First-principles data

Formula & Symmetry & Case & experiment & Method & Remark & Result \\
\hline
ordered In$_{0.75}$Ga$_{0.25}$P & #115 & B substitutional on Ga, on 1 of 4 sublattice sites & In0.75Ga0.25P (P63mc): band gap = 1.6 eV (nanostructure, 10 K, photoluminescence assigned to band-to-band emission) & DFT (LDA) & - & theoretical maximum bandgap in the neighbourhood of the Fermi energy 0.437 eV; theoretical HOMO-LUMO energy gap ΔE$_{HL}$ 0.437 eV \\
YZr$_{2}$N$_{3}$ (yttrium zirconium nitride) & #164 & - & - & DFT-PBEsol & - & D(E) averaged from about 0.2 eV below to about 0.2 eV above E$_{F}$ 0.265 states/eV per atom; modulus of rigidity (Hill average) 159.0 GPa; Young's modulus E in the Hill approximation 389.2 GPa; elastic stiffness c11 435.7 GPa; elastic stiffness c12 120.8 GPa; elastic stiffness c13 144.6 GPa \\
Sc$_{2}$ZrAl$_{6}$ intermetallic & #191 & neutral Al on the Sc site, relative to the pure elements, supercell of 54 atoms & - & DFT-PBEsol & - & E$_{form}$ 1.77 eV \\
InGaNAs & #156 & - & - & DFT-r2SCAN & - & D(E) averaged from about 0.4 eV below to about 0.4 eV above E$_{F}$ 0.077 states/eV per atom \\
Au$_{3}$Ag$_{2}$In$_{3}$ intermetallic & #193 & (10$\bar{1}$1)-oriented surface, slab thickness = 11.0 Å & - & DFT-r2SCAN & - & vacuum work function 4.37 eV \\
MgSc$_{2}$Mn intermetallic & #123 & (110)-oriented surface, slab thickness = 4.5 Å & - & PBEsol+DMFT & - & largest long-lived d-shell local moment in the paramagnetic state 2.032 μ_B; largest instantaneous d-electron local moment 2.693 μ_B \\
Cs$_{5}$AuAs$_{2}$ (cesium gold arsenide) & #166 & - & - & DFT-r2SCAN & - & V/N 40.4 Å³ per atom \\
VMoS$_{2}$Te$_{2}$ & #8 & - & - & rev-vdW-DF2 & - & magnetic moment 0.11 Bohr magnetons per atom \\
Na$_{2}$In$_{2}$GeSe$_{6}$ & #9 & neutral Se-site vacancy (site 5 of 6), relative to the pure elements, supercell of 44 atoms & - & r2SCAN+D3(BJ)-ATM & doubtful: it includes the strain energy of another functional's geometry & E$_{form}$ 2.44 eV \\
Pd$_{7}$Ni$_{5}$ intermetallic & #12 & (100)-oriented surface, slab thickness = 10.9 Å & - & SOGGA & - & theoretical bandgap 0.00 eV \\
Sc$_{4}$SbTe$_{3}$(100) & #139 & slab thickness = 11.6 Å & - & HISS & - & theoretical bandgap 0.00 eV \\
ordered In$_{0.5}$Al$_{0.5}$Se & #160 & neutral Se on the Al site, relative to the pure elements, supercell of 28 atoms & - & DFT-PBEsol & - & E$_{form}$ 2.90 eV \\